Computed values

Calculations on a neutral vacancy on the barium sublattice in cubic BaF2 (F-rich environment, 24 atoms per supercell) with SevenNet-0 (machine-learned potential) yield a defect formation energy of 0.72 eV.
With rev-vdW-DF2, we obtain for a sheet of GeBiSbTe4 (space group P21/m) (2 layers) an ionization potential of 4.87 eV.
With DFT-HSE06, we obtain for a neutral S interstitial in Mg2Pb3SnS6 (space group P3m1) (36-atom cell) a calculated widest gap near the Fermi level of 0.432 eV and a calculated gap between filled and empty levels of 0.432 eV.
With DFT-PBEsol, we obtain for the (10-11) rhombohedral CdTiO3 surface (t_film = 8.7 Å) a surface energy of 1.09 J/m².
With DFT (LDA), we obtain for a 2D sheet of ordered Sn0.5Ge0.5S2 (space group P2/m, monoclinic) (1 layer thick) a calculated band gap of 0.83 eV.
When MoS1.5Se0.5 (alloy, P63/mmc) is measured, the optical gap is 1.79 eV (1 layer, photoluminescence). With r2SCAN+D3(BJ), we obtain for a 2D sheet of ordered MoS1.5Se0.5 (space group Pm, monoclinic) (2 layers thick) a calculated band gap of 1.10 eV.
With DFT (LDA), we obtain for a (110)-oriented surface of TaMn2Al intermetallic (space group Fm-3m, cubic) (t_film = 4.2 Å) a density of states within about 0.2 eV of the Fermi level of 0.887 states/eV per atom, a spin polarisation near the Fermi level of -30.63 % and a largest spin moment on one atom of 1.661 μB.
Calculations on IrAl3 intermetallic (space group Pm-3m, cubic) with DFT-PBEsol yield a lattice constant a of 3.845 Å, a density of 7.980 g/cm³, a mean distance to the nearest neighbour of 2.719 Å and a shortest distance between two atoms of 2.719 Å.
With DFT-HSE06, we obtain for a neutral vacancy on the tellurium sublattice in a sheet of SnPtTeSSe2 (periodic cell with 36 atoms) a calculated widest gap near the Fermi level of 0.811 eV and a calculated gap between filled and empty levels of 0.811 eV.
With BLYP, we obtain for a neutral vacancy on the titanium sublattice in h-TiAl2 (Ti-rich environment, 36 atoms per supercell) (remark: doubtful: it includes the strain energy of another functional's geometry) a defect formation energy of 1.34 eV.
Calculations on a substitutional indium impurity at the silicon site (site 5 of 5) in Ge7Si5 (space group Cm, monoclinic) (6.67% In doping) with DFT (LDA) yield a calculated gap between filled and empty levels of 0.000 eV.
With DFT-PBE, we obtain for the (001) surface of Ti2Sb (space group I4/mmm) (7.4 Å film) a density of states within about 0.2 eV of the Fermi level of 1.121 states/eV per atom.
Calculations on the (10-10) wurtzite AlAs surface (space group P63mc, hexagonal) (t_film = 3.5 Å) with PET-MAD-S 1.6 (machine-learned potential) yield a surface energy of 0.59 J/m².
Calculations on the (100) In2AlP2Sb surface (space group Imm2, orthorhombic) (t_film = 10.5 Å) with DFT-PBE yield a surface energy of 0.49 J/m².
Calculations on platinum cobalt nickel silicide (PtCoNi2Si4) (space group Pm, monoclinic) with DFT-PBEsol yield a lattice constant a of 5.181 Å, a lattice constant b of 3.361 Å, a lattice constant c of 5.745 Å, a density of 8.031 g/cm³, a mean distance to the nearest neighbour of 2.292 Å and a mean distance from Pt to its 10 nearest neighbours of 2.559 Å.
With DFT-PBEsol, we obtain for the (010) surface of Pt2Mo-type VNi2 (space group Immm) (7.1 Å film) a calculated band gap of 0.00 eV.
When ZnO (phase not stated) is measured, the band gap is 3.37 eV (bulk literature value). With DFT-PBEsol, we obtain for rock-salt ZnO (space group Fm-3m, cubic) a calculated band gap of 0.66 eV.
Calculations on a (100) slab of ordered W0.4Mo0.6 (t_film ≈ 13 Å, surface ∥ parent {211}_cubic, outermost Mo → Nb) with DFT-PBE yield a work function of 3.66 eV.
Calculations on CrGeTe2 (space group P-3m1) with PET-OMat-S (machine-learned potential) (remark: without LO-TO splitting) yield a top optical phonon of 167 cm⁻¹.
Calculations on a neutral Tl vacancy in TlInS2-II (space group R-3m) (28-atom cell, from the pure elements) with SevenNet-0 (machine-learned potential) yield a defect formation energy of 0.66 eV.
Calculations on I substituting for S in 2H-MoSSe (space group P63mc) (under +1.5% of biaxial strain in the (0001) plane, 1 in 8) with DFT-r2SCAN (remark: doubtful: it includes the strain energy of another functional's geometry) yield a substitution energy of 2.07 eV.
With PET-OMat-S (machine-learned potential), we obtain for ordered Al0.5In0.5Sb (space group P4/mmm, tetragonal) an energy of mixing from InSb and AlSb in the Fm-3m structure of 41.26 meV/atom.
Calculations on a sheet of Al8Te4SeS3 with MS2 yield an ionization potential of 5.33 eV.
With DFT-PBE, we obtain for a substitutional aluminum impurity at the zinc site in ZnSiO3 (space group Imm2, orthorhombic) (16.7% Al doping) a lattice constant a of 2.777 Å, a lattice constant b of 11.25 Å, a lattice constant c of 6.010 Å, a mean distance from the doped site to its 4 nearest neighbours of 1.789 Å and a change in volume per atom of 3.143 %.